Calculated properties

slab model of the orthorhombic Pca21 Hf0.5Zr0.5O2 (001) surface (free-standing, 6 cation layers), polar axis c, Hf and Zr in alternate planes, at -1.5% biaxial strain, with 1 × (OH⁻ added on the positive face and H⁺ added on the negative face) per 26 Å² cell
functional: r2SCAN+rVV10
remark: not checked against measurements; sensitive to the arrangement of H; the k-mesh can miss a band edge
depth of the bulk conduction band minimum below the vacuum level of the positive polar face: 2.19 eV
EA (bulk band edge, negative polar face): 2.63 eV

scandium–gold neutral-atom pair in isolation, best candidate found for the electronic ground state
functional: scalar-relativistic r2SCAN
HOMO energy at 0.3 Å: -4.42 eV
HOMO energy at 0.35 Å: -4.94 eV
HOMO energy at 0.4 Å: -4.77 eV
HOMO energy at 0.45 Å: -1.79 eV
HOMO energy at 0.5 Å: -3.12 eV
HOMO energy at 0.6 Å: -3.65 eV

Ge–Si bond oxidation by peracetic acid (PAA) in water for the Ge(OSiH3)2(SiH3)-SiH3 cluster model of SiGe beneath its native oxide, microsolvated by 3 additional H2O, c(etchant) = 1 mol/L, oxidation in multiple steps
functional: ωB97M-V/SMD//B3LYP-D4
remark: this method missed its lab check; ωB97M-V's barriers for Ge and SiGe are far above those from measured etch rates
ΔG‡(25 °C, largest rise from reactants or any earlier minimum): 82.0 kJ mol⁻¹
log10(k_Eyring/s⁻¹) per bond at 25 °C with 1 mol/L etchant: -1.6
per-bond log_10(k_TST/L mol⁻¹ s⁻¹) at 25 °C in the dilute limit: -1.6

vapor-phase conversion of MoOF4 and SiH3 into MoOF3 and SiH3F by an abstraction mechanism
functional: PW6B95-D3(BJ)//ωB97X-D3(BJ)
remark: the same calculation in ωB97M-V missed its lab check on transition metals' reaction enthalpies
enthalpy change from reactants to products at 298 K: -201.6 kJ mol⁻¹

gaseous MoO2Cl, name: chlorodioxomolybdenum
functional: ωB97X-D3(BJ)
Hirshfeld partial charge on molybdenum: 0.86 e
Hirshfeld (stockholder) charge of each O atom: -0.34 e
Hirshfeld partial charge on chlorine: -0.19 e
Hirshfeld spin on Mo: 0.93
Hirshfeld ρ_s per O atom: 0.03
Hirshfeld spin on Cl: 0.01

In2O3 in the Ia-3 structure with 2.08% substitution of O by H (9.5×10²⁰ cm⁻³), periodically repeated neutral dopants, lattice constants fixed at the undoped r2SCAN values, no SOC
functional: TASK on r2SCAN geometries
remark: the same calculation in HSE06 missed its lab check
computed doping-induced band gap change between the host-like band edges: 0.153 eV

cubic NiAl [Pm-3m, #221], Ti diffusion via vacancies, substitutional on the Al site, paired with an Al vacancy, chemical potentials limited by the elemental phases or spontaneous vacancy formation, competing compounds neglected
functional: PBEsol on r2SCAN geometries
remark: the same calculation in r2SCAN missed its lab check; an upper bound; diffusion in real samples may be far faster
Q with thermal equilibrium vacancies (Ni-rich limit): 2.75 eV
Q with thermal equilibrium vacancies (Al-rich limit): 3.86 eV

the reaction SiHF2* → SiF2* + H* on Si-terminated PtSi(011) (axes b < a < c)
functional: RPBE//rev-vdW-DF2
activation energy from the adsorbed reactant: 0.67 eV

orthorhombic Ru2Si [Pnma, #62], Si-rich by 0.2 at.%
functional: r2SCAN + transition-state theory with r2SCAN vibrations
remark: this method missed its lab check on diffusion in compounds; a lower path may exist
local Arrhenius slope −k_B ∂ln D/∂(1/T) at 300 °C for net-transport, non-tracer D of whole formula units along a: 2.88 eV
lg(D_∥a/(cm²/s)) for net, non-tracer transport of complete formula units, T = 100 °C: -41.4
lg(D_∥a/(cm²/s)) for net, non-tracer transport of complete formula units, T = 300 °C: -27.8
lg(D_∥a/(cm²/s)) for net, non-tracer transport of complete formula units, T = 400 °C: -24.0
pre-exponential D_0 of the net-transport diffusivity of entire formula units in the a direction (not a tracer diffusivity): 0.004 cm²/s
a-axis formula-unit diffusion activation volume for net mass transport, not tracer diffusion: 0.94 atomic volumes

MeOH adsorbed on bare cubic TaN(100), distorted, coverage 0.65 per nm², intact
functional: rev-vdW-DF2
remark: the same calculation in r2SCAN+rVV10 missed its lab check; the thin slab distorts; the surface is metastable, as it has a lower form
ΔE_ads (negative means binding): -1.06 eV

adsorbed HI on the Si-terminated (011) surface of MnP-type RhSi (axis convention b < a < c)
functional: rev-vdW-DF2
remark: some starts fell apart, so it may be short-lived
ΔZPE_ads: 0.03 eV
net Bader charge of the adsorbate: 0.05 e
ΔΦ (after minus before adsorption) at one adsorbate per 1.58 nm²: -0.21 eV
upper end of the adsorbate's harmonic vibrational spectrum: 1959 cm⁻¹

a-In–Ga–Zn–O with cation ratio In:Ga:Zn = 2:1:1, In atom (with a share of the trapped electrons; neighbours O at 2.07, 2.10 and 2.11 Å; nearest metal In at 2.86 Å; 4.0 Å from the defect) at an O vacancy holding one H (charge -1; as H on metal; the missing O was bonded to 1 In and 2 Ga; nearest metals Ga at 1.9 Å, In at 2.0 Å, Ga at 2.7 Å, Zn at 3.1 Å and Zn at 3.3 Å)
functional: DFT (r2SCAN)
remark: a learned potential made the glass; it may ionize in a larger cell; metals trap two of the electrons, and in HSE06 such forms are almost never as stable as charge +1
s-electron gain inside the atomic sphere vs. the same atom with no defect: 0.13

bilayer of a-SiO2 on top of a-InGaZnO4, added F atom (bonded to 1 Zn at 1.92 Å and 1 In at 2.16 Å with an angle of 143°; 1.4 Å into the amorphous InGaZnO4 from the interface) at an O vacancy with added 2 F (charge 0; 1.3 Å into the amorphous InGaZnO4 from the interface) in a stack
functional: r2SCAN ΔSCF on HSE06 geometries
remark: atoms' shifts narrowly missed their lab check; one small model of the interface
F 1s core-level binding energy referenced to the a-InGaZnO4 VBM (calibrated against one experimental line): 682.92 eV

fluorine-doped silicate glass (SiOF) with 7 at% F (Si36F8O68 supercell), reaction Si-O + NH3 → Si-NH2 + H-O of one molecule with one Si-O bond, one representative site, d(Si–O) = 1.62 Å, ∠Si–O–Si = 142°, attacked Si bound to 4 O, leaving O to 2 Si
functional: r2SCAN+rVV10
remark: barely checked against measurements; the glass is a bond-switching model; other bonds change too; probably about 0.2 eV too low, to judge by coupled cluster on molecules; includes the molecule's move from another atom, where it may react more easily
ΔE‡ relative to the molecule's lowest minimum beside the bond: 1.80 eV

GaAs, P atom occupying a Ga lattice site (P_Ga), charge state +1, 1 unpaired electron, free-carrier scattering neglected, defect concentration 1 × 10²⁰ cm⁻³
functional: r2SCAN + T-matrix and Boltzmann transport
remark: this method missed its lab check on dopants that give free carriers; the defect's scattering is probably a little low; leaves out scattering by the defect's spin or reorientation
lattice thermal conductivity at room temperature with defect scattering from force-constant changes only: 18.2 W/m-K

Ru(0001) slab carrying a complete H adlayer in the fcc hollows, reaction MoO2Cl2 → MoOCl2* + O*, A = 1.01 nm² per cell
functional: optB88-vdW//r2SCAN+rVV10
remark: not checked against measurements
ΔE_r for forming the adsorbed products from the non-interacting reactants, with the surface annealed: 0.42 eV

O2 molecule at an interstitial site in amorphous InGaZnO with an In:Ga:Zn ratio of 3:2:1, charge -2, as a peroxide ion, with O bonded to In at 2.27 Å, In at 2.28 Å, and O bonded to In at 2.32 Å, In at 2.36 Å
functional: DFT (r2SCAN)
remark: a learned potential made the glass
d(O–O): 1.492 Å
highest harmonic vibrational frequency of the defect atoms (host fixed): 840 cm⁻¹
average net Bader charge on that O: -0.71 e

monoclinic ZrO2 [P21/c, #14]
functional: DFT (PBEsol)
unit-cell parameter a: 5.128 Å
lattice parameter b: 5.215 Å
cell length c: 5.293 Å
β: 99.557 °
experiment: a = 5.145, b = 5.208 Å (monoclinic (baddeleyite), on the paper's own axes)

Si(110) covered by a monolayer of hydrogen (one atom bound to each uppermost Si), reaction Si-H* + PH3 → Si-PH2* + H2, A = 1.25 nm² per cell
functional: rev-vdW-DF2//r2SCAN+rVV10
remark: not checked against measurements
E(adsorbed products) − E(separated reactants): -0.24 eV
ΔE_rxn (separated reactants → separated products): -0.19 eV
by-product desorption energy: 0.05 eV

a-SiO2 with a surface OH coverage of 4.1 per nm², reaction O-H* + TiI4 → O-TiI3* + HI, A = 1.45 nm² per cell
functional: optB88-vdW//r2SCAN+rVV10
remark: r2SCAN+rVV10 missed its lab check on barriers; a lower path may exist; one patch of a glass that a learned potential made; the slab has a lower form
E_a from the adsorbed state: 0.31 eV
transition-state level, with the zero of energy at the separated reactants: -0.51 eV

hydrogen–aluminum neutral-atom pair in isolation, best candidate found for the electronic ground state
functional: scalar-relativistic r2SCAN
HOMO energy at 0.05 Å: -4.92 eV
HOMO energy at 0.07 Å: -4.88 eV
HOMO energy at 0.1 Å: -4.79 eV
HOMO energy at 0.125 Å: -4.72 eV
HOMO energy at 0.15 Å: -4.68 eV
HOMO energy at 0.2 Å: -4.63 eV

breaking of the Si-N bond by F⁻(aq) in silicon nitride modeled as the cluster Si(OH)3-NH2, microsolvated by 4 extra waters, 1 mol/L etchant, associative route
functional: ωB97M-V/SMD//B3LYP-D4
remark: this method missed its lab check; ωB97M-V's Si-N barriers are far below those from measured etch rates
gas-phase electronic energy component of the Gibbs free energy of activation at 25 °C: -95.9 kJ mol⁻¹
implicit solvation term in ΔG‡ (25 °C): 63.5 kJ mol⁻¹
zero-point energy contribution to the Gibbs free energy of activation at 25 °C: 12.0 kJ mol⁻¹
thermal enthalpy term in the activation free energy at 25 °C: -7.8 kJ mol⁻¹
entropic contribution (−TΔS‡) to the Gibbs free energy of activation at 25 °C: 68.7 kJ mol⁻¹

Ti(0001) with 3.4 F/nm² on the terrace, etch step *TiF2 + *F → TiF3(g) (the Ti is an adatom, and takes F from the terrace), surface area of 1.19 nm² per cell
functional: transition-state theory on rev-vdW-DF2//r2SCAN+rVV10
remark: not checked against measurements; a higher saddle may lie on the way; its electronic state is in doubt; r2SCAN+rVV10's magnetism here may be an artefact; the products lie above the transition state; the saddle may be that of another motion
log10 of the first-order rate constant k (s⁻¹) for crossing the barrier at 25 °C: 3.6
log10 of the first-order rate constant k (s⁻¹) for crossing the barrier at 250 °C: 7.8
log10 of the first-order rate constant k (s⁻¹) for crossing the barrier at 600 °C: 10.0

Al2O3, recoiling O atom, corundum structure, bonded to 4 Al, 190-atom cell at 0 K, kicked about 3° off [-1010], 48° from pointing at a bonded neighbour, on a line that passes 0.1 Å from the O atom 2.5 Å ahead, one trajectory after a recoil of 22.6 eV
functional: PBEsol on r2SCAN geometries
remark: not checked against measurements
excess potential energy ΔE_pot over the pristine lattice at the trajectory's highest-energy snapshot: 16.47 eV

dissociation of adsorbed BHOC(CH3)(CHC(CH3)(O)) into acac* and BH* on Ir(211), acac: acetylacetonate
functional: rev-vdW-DF2
stretched B-O bond length in the TS geometry (bond breaking): 1.94 Å
imaginary frequency of the transition state (magnitude, rigid slab): 310 cm⁻¹
net Bader charge on the adsorbate in the activated complex: -0.15 e
zero-point vibrational energy correction to the forward reaction barrier: -0.06 eV

a 6-atom Pd cluster on TiN(111), with a full layer of NH in the places of the next N, lowest form found, unreacted with the surface
functional: r2SCAN+rVV10
remark: this method missed its lab check; this method wrongly makes the bulk metal magnetic; an idealized termination
excess energy per atom relative to the bulk metal: 1.81 eV

the gas-phase ion-pair formation e⁻ + HfCl2(OEt) → HfCl2⁻ + OEt⁺ (rearranged) + e⁻
functional: CCSD(T)//ωB97X-D3(BJ)
remark: not checked against measurements
0 K thermochemical threshold energy: 10.26 eV

one Cs atom on substrate-free graphene with a hexagonal six-atom vacancy whose 6 undercoordinated edge atoms are exchanged for N, at the energy maximum along the penetration reaction coordinate
functional: r2SCAN+rVV10
absolute out-of-plane displacement from the sheet mid-plane: 0.00 Å
electrons lost by Cs according to Bader charge analysis: 0.86 e
site-projected moment of Cs (Hirshfeld scheme): 0.00 μ_B
net magnetic moment (spin): 0 μ_B
r_min(Cs–N): 2.87 Å
deformation energy of the sheet: 0.09 eV

reaction Mo((CH3)3CN)(N(CH3)2)* → Mo((CH3)3CN)* + N(CH3)2* on Mo/N-terminated β-Mo2N(001)
functional: optB88-vdW//rev-vdW-DF2
remark: the same calculation in rev-vdW-DF2 missed its lab check; the program warned about an electronic state
activation energy from the adsorbed reactant: 1.32 eV

H_i in the interfacial region of SiO2 on Si(111), depth of 0.1 Å in amorphous SiO2 from interface 2, 2 Si neighbor(s) in charge state +1, 1 Si neighbor(s) in charge state -1
functional: HISS
remark: one site in one model; the same calculation in HSE06 missed its lab check
defect level (+1/-1) above E_V of silicon: 1.15 eV

gas-phase ion-pair formation e⁻ + SiMe3(NH2) → SiMe3⁺ + NH2⁻ + e⁻
functional: r2SCAN-D4//ωB97X-D3(BJ)
remark: not checked against measurements
0 K thermochemical threshold energy: 10.10 eV

SnMe4 adsorbed on bare Cu(111), undissociated, 1.14 molecules/nm²
functional: r2SCAN+rVV10
shortest nonbonded H···Cu distance between adsorbate H and surface Cu: 2.62 Å